Calculated properties

formula  symmetry  case  observed  functional  remark  result
Th2SiGe  Pmc21  (010) surface, 11.7 Å film  -  r2SCAN meta-GGA  -  work function 3.31 eV
ordered YSc0.5Ga0.5N2(11-20) surface  R3m  6.6 Å film  -  DFT (PBEsol)  -  ionization potential (IP) 3.40 eV
Ag2Cd(1 1 0) surface  Immm  9.8 Å film  -  vdW-DF-cx  -  work function 4.56 eV
In3Ga2P3As2  Cm  neutral As vacancy (next to 1 Ga and 3 In), 30-atom cell, from the pure elements  -  r2SCAN meta-GGA  -  energy of formation 2.44 eV
ordered Sr0.5Ca0.5H2(0 1 0) surface  Pmc21  13.9 Å film  -  DFT (PBEsol)  -  EA 1.10 eV
MgCdSSe  Pmm2  -  -  vdW-DF  -  calculated largest energy gap near the Fermi level 1.990 eV; calculated energy separation between the highest filled and lowest empty states 1.990 eV
WVO4  Cmmm  -  -  DFT (PBEsol)  not the ground state  DOS within ~0.2 eV of E_F 0.550 states/eV per atom; degree of spin polarisation around E_F 15.79 %; maximum atom-resolved spin moment 1.031 μB
ordered PtCd0.5Zn0.5  -  (110) surface slab, about 8 Å thick  -  DFT (PBEsol)  -  calculated E_g 0.00 eV
orthorhombic tin selenide  Pnma  two-dimensional (2D) nanosheet, 1 layer  SnSe (alpha phase, Pnma): band gap = 1.4 eV (few layers, film, 6 layers, 4.2 K, scanning tunneling spectroscopy)  GLLB-SC  doubtful: the k-points may have missed a band edge, or a crossing of bands  calculated E_g 1.79 eV
MnVO4  P21/c  -  -  DFT (PBE)  -  lattice constant a 5.360 Å; cell parameter along the b axis 4.539 Å; lattice constant c 5.396 Å; theoretical density 4.743 g/cm3; mean distance to the closest neighbouring atom 1.895 Å; lattice angle β of the conventional cell 115.0 °
W2CoIr3  R-3m  -  -  PET-OMat-S (machine-learned potential)  not the ground state  K_0 294 GPa
ordered In0.5Ga0.5P0.5Sb0.25As0.25  Pm  -  -  r2SCAN meta-GGA  -  reciprocal of the direction-averaged inverse hole effective mass 0.124 m_0; highest Gamma-point phonon wavenumber of the calculated cell 354.4 cm-1; mixing enthalpy with respect to Pmc21 InGaPSb and Pmc21 InGaPAs 12.89 meV atom⁻¹